First-principles data

tetragonal ordered InP₀.₄As₀.₆ (No. 119), +0.8% equibiaxial strain in (110); SOGGA11 (remark: doubtful: the gap is so narrow that the bands may be crossed or inverted); computed energy band gap: 0.1 eV; vs measured: InP0.4As0.6 (alloy, F-43m): band gap = 0.79 eV (film, 77 K, photoluminescence)
orthorhombic BaSrPbF₆ (No. 44), +1% strain applied along the [100] axis; DFT (PBEsol); strain energy per atom: 0.222 meV/atom; σ (uniaxial, tension positive): 0.703 GPa
hexagonal magnesium thioindate (No. 186), uniaxially strained by +1% along [11̄00], zero transverse strain; r²SCAN+D3(BJ); strain energy per atom: 0.640 meV/atom; σ (uniaxial, tension positive): 0.948 GPa
hexagonal Y₂NbCu₆ (No. 191); DFT (PBEsol); lowest zone-center optical phonon frequency (negative if imaginary): 96.47 cm^-1
Mn2CuSnS4 (I-42m), on the lattice of Mn2AgSnS4; DFT (r2SCAN); density of states within about 0.2 eV of the Fermi energy: 0.461 states/eV per atom; largest atomic spin magnetic moment: 4.194 Bohr magnetons
triclinic AlGa₃TeSeS₂ (No. 1); BEEF-vdW; computed energy band gap: 1.1 eV
Y3CoAg2 (P4/mmm); MACE-MPA-0 (machine-learned potential); ΔEf: -0.3 eV atom⁻¹
monoclinic SnS₂O₈ (No. 12), 1 GPa; hybrid DFT (HSE06); computed energy band gap: 4.9 eV
orthorhombic Gd₂B₃C₂ (No. 65), -0.75% strain applied along the [001] axis; r²SCAN+SOC; density of states within about 0.2 eV of the Fermi energy: 0.263 states/eV per atom; largest atomic spin magnetic moment: 6.792 Bohr magnetons; highest atom-resolved orbital moment mL in absolute value: 0.008 Bohr magnetons
tetragonal Mg₄InSe₅ (No. 139); PET-OMAD-S (machine-learned potential); elastic stiffness coefficient c44: 30.95 GPa; VRH Poisson's ratio: 0.248; polycrystalline longitudinal sound velocity: 4.752 km s⁻¹; polycrystalline transverse sound velocity: 2.752 km s⁻¹; θD^el: 328.6 K
rhombohedral potassium hexafluorobismuthate(V) (No. 148); DFT (r2SCAN); isotropic shear modulus μ (Hill approximation): 12.51 GPa; E_Hill: 31.56 GPa; elastic stiffness coefficient c11: 46.61 GPa; elastic stiffness coefficient c12: 16.30 GPa; elastic stiffness coefficient c13: 7.40 GPa
orthorhombic Ru₂PtPdNi₄ (No. 25), -1% equibiaxial strain in (010); DFT (PBEsol); average volume per atom: 12 A^3/atom